Computed values

With HSE06 hybrid DFT, we obtain for Ba2AlNbO6 (P4/mmm, No. 123) a density of 6.388 g/cc, a mean NN distance of 2.124 Å, an a of 3.994 Å, a lattice parameter c of 7.992 Å and a mean distance d_avg of the 11 nearest atoms from the Ba site of 2.818 Å.

Calculations on BiSbV2O8 (P2, No. 3) (+1.5% isotropic strain within the (100) plane) with PET-OMat-S (machine-learned potential) yield a volume of 18.3 Å^3/atom.

With rVV10, we obtain for Hf2S3Te (Pm, No. 6) a volume of 25.4 Å^3/atom.

Calculations on Ti2Ag (I4/mmm, No. 139) with MS-B86bl yield a formation energy per atom of -0.10 eV per atom. Experiment gives it a formation enthalpy of -6.901 kJ/mol, or -0.02384 eV/atom (powder, direct synthesis calorimetry).

With HSE06 hybrid DFT, we obtain for In4SiO8 (C2/m) a calculated smallest direct gap of 2.880 eV, a Voigt–Reuss–Hill shear modulus of 38.71 GPa, a Young's modulus (Voigt–Reuss–Hill average) of 102.8 GPa, a νH of 0.328, an aggregate compressional wave velocity VP of 5.009 km s⁻¹ and a polycrystalline shear wave velocity of 2.536 km s⁻¹.

With GGA-PBEsol, we obtain for TaMoAs2 (Imm2, No. 44) (+2% isotropic strain within the (100) plane) a resistivity ρ at 300 K of 27.9 uOhm cm.

Calculations on Ga4P3N (Cm, No. 8) with r2SCAN meta-GGA yield a density of 4.488 g/cc, a mean NN distance of 2.168 Å, an a of 13.70 Å, a unit cell dimension b of 3.693 Å, a lattice parameter c of 6.375 Å and an interaxial angle β in the conventional cell of 117.7 degrees.

Calculations on CaSnZnSb2 (Cmc21, No. 36) with GGA-PBEsol yield a wavenumber of the lowest-lying optical phonon at the Brillouin zone centre (negative if imaginary) of 40.67 cm^-1.